{"compound": "hexagonal SiO₂", "space_group": "#180", "system": "+2% (0001) biaxial strain, out-of-plane dimension fixed", "method": "Tersoff (force field)", "energy relative to the unstrained cell [meV/atom]": 8.134, "mean in-plane stress, positive in tension [GPa]": 4.428}
{"compound": "trigonal ordered SnSe₁.₂₅S₀.₇₅", "space_group": "#156", "method": "vdW-DF-C09", "calculated band gap [eV]": 0.60}
{"compound": "t-ZrO₂", "method": "r²SCAN", "energy relative to the fluorite structure [meV/atom]": -29.52}
{"compound": "monoclinic ordered In₀.₂₅Ga₀.₇₅Se", "space_group": "#8", "method": "optB88-vdW", "hole mass (harmonic mean over directions) [m_e]": 0.197}
{"compound": "SrMgPt6O8", "space_group": "Pm-3", "method": "LDA (VWN)", "remark": "doubtful", "density of states within about 0.4 eV of the Fermi level [states/eV per atom]": 0.229}
{"compound": "Zr2TiPtSi4", "space_group": "Pm", "system": "-3% biaxial strain in the (001) plane", "method": "LAK", "calculated band gap [eV]": 0.00}
{"compound": "Hf3Zr3N4O6", "space_group": "Cm", "system": "+0.75% shear strain between [001] and [100]", "method": "r²SCAN", "remark": "doubtful", "hole mass (harmonic mean over directions) [m_e]": 1.398}
{"compound": "rhombohedral Li₈PbO₆", "space_group": "#148", "method": "PET-MAD-S 1.6+D3(BJ) (machine-learned potential)", "volume [Å³/atom]": 9.0, "experimental value": "volume 9.24 Å³/atom (diffraction)"}
{"compound": "LiCuI2", "space_group": "P4/mmm", "method": "GGA-PBE", "remark": "without LO-TO splitting", "highest zone-center phonon frequency [cm-1]": 183}
{"compound": "orthorhombic Zr₂Si₃C₂Ge₃", "space_group": "#44", "method": "GGA-PBE", "density [g/cm³]": 4.891, "mean distance to the nearest neighbour [Å]": 2.180, "lattice constant a [Å]": 3.095, "lattice constant b [Å]": 3.224, "lattice constant c [Å]": 34.61, "mean distance from the Zr site to its first shell of neighbours [Å]": 2.596}
{"compound": "hexagonal LuSi₂", "space_group": "#191", "system": "biaxially strained by +0.5% in the (0001) plane", "method": "GGA-PBE", "calculated band gap [eV]": 0.00}
{"compound": "orthorhombic NbOTe", "space_group": "#31", "method": "PET-OMat-S (machine-learned potential)", "shear modulus (Hill average) [GPa]": 33.41, "Young's modulus (Hill average) [GPa]": 89.38}